Simulation summary

## La₂InGa (P4/mmm)
PBEsol+D3(BJ) results
calculated band gap Eg: 0.00 eV

## In₂ScAlAs₄ (R3m)
DFT (r2SCAN) results
remark: without LO-TO splitting
ω_max(Γ): 359 cm⁻¹

## yttrium oxyfluoride (P4/nmm)
HISS results
calculated band gap Eg: 5.21 eV
measured: YOF (R-3m): band gap 7.2 eV (powder)

## B₄N₃P (Cm), -1.5% biaxial strain in the (001) plane
vdW-DF2 results
strain energy per atom: 7.239 meV/atom
mean biaxial stress (tension positive): -10.14 GPa

## Na₄AuBr₂Cl (P2/m)
r²SCAN+D4 results
ΔHf: -1.50 eV atom⁻¹

## Sn₂Ge₂STe₂Se (Pm)
rVV10 results
V/N: 29.2 A^3/atom

## B2 iron monosilicide, +2% biaxial strain in the (110) plane
TM results
V/N: 10.4 A^3/atom

## La₃Zn₂Ga (Cmmm)
PET-OMat-S (machine-learned potential) results
V/N: 26.7 A^3/atom

## Y4Hf3ZrBi4 (C2/m)
PET-OMat-S (machine-learned potential) results
incompressibility: 76 GPa

## B20 RuGe (P2₁3)
BEEF-vdW results
remark: without LO-TO splitting
ω_max(Γ): 286 cm⁻¹

## magnesium boron nitride (P4/mmm), +1% uniaxial strain along [001]
vdW-DF3-opt1 results
strain energy per atom: 0.701 meV/atom
longitudinal stress in uniaxial tension (+) or compression (−): 2.488 GPa

## Ti₆C (P3̄1m), on the lattice of Ti6N
hybrid DFT (HSE06) results
remark: without LO-TO splitting
ω_max(Γ): 631 cm⁻¹

## RbCN (Pmmn)
DFT-PBEsol results
remark: without LO-TO splitting
ω_max(Γ): 2114 cm⁻¹

## RbInO₂ (R3̄m)
BEEF-vdW results
elastic constant C33: 150.3 GPa
elastic constant C44: 34.22 GPa
VRH Poisson's ratio: 0.272
longitudinal sound speed in the polycrystalline material: 4.824 km/s
transverse elastic wave velocity in the polycrystal: 2.701 km/s
Debye temperature from elastic constants: 352.1 K

## Cd3ZnO4 (Pm), +5.4% shear strain between [001] and [010]
DFT-PBEsol results
frequency of the lowest Γ-point optical mode (negative values denote imaginary frequencies): 46.80 cm⁻¹

## Li₂HgPbO₄ (I4̄2m)
DFT-PBEsol results
remark: doubtful: the gap is so narrow that the bands may be inverted
effective mass of electrons: 0.16 m_e